Calculated properties

Al$_2$Cu$_2$Ru (space group P3m1) was studied in LDA, where its volume equals 13.9 Å³/atom. Within optB88-vdW, half-Heusler GePdTi is found to have a volume of 17.7 Å³/atom. When GePdTi (P-62m) is measured, the volume is 15.52 Å³/atom (293 K, diffraction). L12 Al$_3$Y was studied in PET-MAD-S 1.6 (machine-learned potential), where its volume equals 19.2 Å³/atom. Within PBEsol, BaNNd (space group P4/nmm) is found to have a lattice constant a of 4.382 Å, a lattice constant c of 8.681 Å, a density of 5.889 g/cm³, a mean distance to the nearest neighbour of 2.754 Å and a mean distance from Nd to its 4 nearest neighbours of 2.342 Å.